CdHgSe2 (space group P3m1), +0.5% biaxial strain in the (0001) plane by DFT-HSE06 => theoretical direct gap Eg,dir 0.577 eV
indium gallium sulfide In₃GaS₄ (space group I422), at 0.5 GPa by PBE0@PBE => theoretical direct gap Eg,dir 1.268 eV
sodium lanthanum hafnium oxide NaLaHf₂O₆ (space group P4/mmm) by HSE06@PBE => theoretical direct gap Eg,dir 5.599 eV
alpha-cristobalite GaPO₄, -1.6% uniaxial strain parallel to [010] by DFT (LDA) => theoretical direct gap Eg,dir 4.380 eV; vs experimental value: unstrained GaPO4 (P3121): band gap 7.1 eV
27R-SiC, +3% uniaxial strain parallel to [0001] by DFT-HSE06 => theoretical direct gap Eg,dir 4.157 eV; vs experimental value: unstrained SiC (3C, F-43m): smallest direct gap 6.0 eV (298 K)
Ge3 N8 Sn3 (space group C2), +0.5% uniaxial strain parallel to [100] by HSE06@PBE => theoretical direct gap Eg,dir 1.875 eV
S1 Se2 Y2 (space group P6̄m2), (0001) biaxial strain, ε = +1% by HSE06@PBE => theoretical direct gap Eg,dir 2.601 eV
zinc hafnium oxide ZnHfO₃ (space group R3c) by optB88-vdW => theoretical direct gap Eg,dir 3.819 eV
copper gold rhenium oxide CuAuRe₂O₈ (space group I4̄) by DFT-PBEsol => theoretical direct gap Eg,dir 0.692 eV
potassium gold copper oxide K₆AuCuO₂ (space group P6̄m2) by r²SCAN0 => theoretical direct gap Eg,dir 2.803 eV
As1 Ga1 P2, 2D sheet, -0.75% uniaxial strain along the shortest lattice vector by DFT-PBEsol => theoretical direct gap Eg,dir 0.286 eV
SnGeSi4 (space group Cm), +2.4% uniaxial strain along [100], other dimensions held by DFT-r2SCAN => theoretical direct gap Eg,dir 0.220 eV
WMo3S6Se2 (space group Pmm2), +3.6% shear strain between [100] and [001] by HSE06@PBE => theoretical direct gap Eg,dir 1.766 eV
Pb2Sn2S3Se (space group Pm), +4.5% shear strain between [010] and [100] by DFT-PBE => theoretical direct gap Eg,dir 0.404 eV
Li2GeTeO6 (space group R3) by DFT-HSE06 => theoretical direct gap Eg,dir 3.225 eV; vs experimental value: band gap 4.65 eV (powder, diffuse reflectance)
intermetallic RbKAu₂ (space group Fm3̄m) by DFT-PBE (remark: doubtful: the gap is so narrow that the bands may be crossed or inverted) => theoretical direct gap Eg,dir 1.436 eV
cadmium zinc sulfide CdZnS₂ (space group P3m1), -0.75% uniaxial strain parallel to [11̄00] by HSE06@PBE => theoretical direct gap Eg,dir 2.250 eV
KAlO2 (space group Fd-3m), on the lattice of RbAlO2 by WC => theoretical direct gap Eg,dir 2.927 eV
WTeMo2O12 (space group Cm), -1.5% biaxial strain in the (001) plane by HSE06@PBE => theoretical direct gap Eg,dir 2.699 eV
wurtzite AlSb by GW (G₀W₀@PBE) => theoretical direct gap Eg,dir 1.444 eV; vs experimental value: AlSb (F-43m): smallest direct gap 2.22 eV (300 K, optical)
potassium magnesium scandium nitride KMgScN₂ (space group P4̄m2), +2.4% uniaxial strain parallel to [001] by GW (G₀W₀@PBE) => theoretical direct gap Eg,dir 3.321 eV
cadmium mercury zinc telluride Cd₂Hg₂ZnTe₅ (space group Imm2) by r²SCAN0 => theoretical direct gap Eg,dir 1.649 eV
zirconium titanium oxide ZrTi₃O₈ (space group Pm) by DFT-HSE06 => theoretical direct gap Eg,dir 4.759 eV
ferroelectric LiNbO₃, +0.8% uniaxial strain parallel to [112̄0] by DFT-HSE06 => theoretical direct gap Eg,dir 4.881 eV; vs experimental value: unstrained LiNbO3 (R3c): smallest direct gap 3.8 eV (single crystal, optical absorption)